Simulation summary

Calculations on Sn replacing Po in tetragonal Hg₂PoTe in No. 123 (1-in-8 replacement) with DFT (r2SCAN) yield a lattice constant a of 4.359 Å, a lattice constant c of 6.160 Å, a mean distance from the doped site to its 6 nearest neighbours of 3.038 Å and a change in volume per atom of -0.556 %.
Calculations on La2CoCrO6 in R-3 with DFT (PBEsol) yield a lattice constant a of 5.441 Å and a lattice constant c of 12.96 Å.
With DFT (r2SCAN), we obtain for Ga substituting for B in Ni2B in I4/mcm (1 in 8) a lattice constant a of 5.021 Å, a lattice constant c of 4.270 Å, a mean distance from the doped site to its 10 nearest neighbours of 2.288 Å and a change in volume per atom of 5.211 %.
Calculations on Ir replacing Al in cubic double perovskite Sr₂AlTaO₆ (1-in-4 replacement) with DFT (r2SCAN) yield a lattice constant a of 7.839 Å, a mean distance from the doped site to its 6 nearest neighbours of 1.990 Å and a change in volume per atom of 2.003 %.
When SrHgAs2O7 (P-1) is measured, a = 5.805, b = 7.248, c = 7.524 Å (single crystal, single-crystal X-ray diffraction, on the paper's own axes). With DFT (r2SCAN), we obtain for triclinic SrHgAs₂O₇ in No. 2 a lattice constant a of 5.822 Å, a lattice constant b of 7.292 Å and a lattice constant c of 7.544 Å.
With DFT (r2SCAN), we obtain for I replacing Se in tetragonal ordered PbS₀.₈Se₀.₂ in No. 87 (1-in-4 replacement) a lattice constant a of 9.550 Å, a lattice constant c of 6.070 Å, a mean distance from the doped site to its 6 nearest neighbours of 3.269 Å and a change in volume per atom of 1.547 %.
Calculations on Sn replacing In (site 1 of 3) in hexagonal Pt₃In₂ in No. 194 (1-in-16 replacement) with DFT (r2SCAN) yield a lattice constant a of 5.615 Å, a lattice constant c of 13.83 Å, a mean distance from the doped site to its 6 nearest neighbours of 2.703 Å and a change in volume per atom of 0.099 %.
With DFT (r2SCAN), we obtain for Au replacing Zn in stannite Cu₂ZnSiTe₄ in No. 121 (1-in-4 replacement) a lattice constant a of 5.980 Å, a lattice constant c of 11.92 Å, a mean distance from the doped site to its 4 nearest neighbours of 2.711 Å and a change in volume per atom of 0.222 %.